[DFT-r2SCAN] beta-GeO8P2Sr, +1% uniaxial strain along [010], other dimensions held (remark: without LO-TO splitting): highest Γ-point phonon frequency = 1203 cm^-1
[vdW-DF2] KPSr (F-43m): VRH Poisson's ratio = 0.276, longitudinal sound velocity vl (polycrystalline) = 4.277 km/s, S-wave velocity of the polycrystalline material = 2.378 km/s, Debye temperature from elastic constants = 240.2 K
[HISS] Pb3Se4Zn (I-42m): electron effective mass = 0.53 m₀
[DFT-HSE06] CGeSi (Imm2): average volume per atom = 14.2 Å³ per atom
[N12] LiCd2AlSe4 (I-42m): electron effective mass = 0.17 m₀
[SOGGA] AsBSi2 (I-42d), -0.75% biaxial strain in the (001) plane: E_strain = 1.265 meV/atom, average in-plane stress (tensile positive) = -1.610 GPa
[PET-OMAD-S (machine-learned potential)] Ga2AlAs3 (I-4m2), +2% biaxial strain in the (001) plane: E_strain = 5.367 meV/atom, average in-plane stress (tensile positive) = 1.841 GPa
[DFT (LDA)] HfRu3Zr2 (P4/mmm), -3% uniaxial strain along [001]: theoretical band gap = 0.00 eV
[DFT-HSE06] CdHg3ZnSTe4 (Cm) (remark: doubtful: it includes the strain energy of another functional's geometry): mixing energy relative to Cd4ZnSTe4 and Hg4ZnSTe4 in the Cm structure = -10.47 meV/atom
[DFT-PBEsol] As2Na4Sr (R-3m): average volume per atom = 25.1 Å³ per atom
[DFT-r2SCAN] Ba3MoS6 (C2/m) (remark: doubtful: the gap is so narrow that the bands may be inverted): electron effective mass = 0.47 m₀
[DFT-HSE06] Cd3ZnS2Te2 (P3m1): lowest zone-center optical phonon frequency (negative if imaginary) = 26.10 cm^-1
[HSE06+D3(BJ)] NbS2 (R-3m): density of states N(E) averaged over approximately EF ± 0.2 eV = 0.455 states/eV per atom, mean Fermi speed = 5.662 10⁵ m/s
[r²SCAN+D3(BJ)] As2Se3 (arsenic selenide) (R-3m): average volume per atom = 22.9 Å³ per atom [measured: As2Se3 (P21/c): volume = 25.62 Å³/atom (diffraction)]
[TASK] O6STe (R-3): electron effective mass = 0.63 m₀
[PET-MAD-S 1.6 (machine-learned potential)] NaPS2 (C2/c): formation energy from the elements = -0.69 eV per atom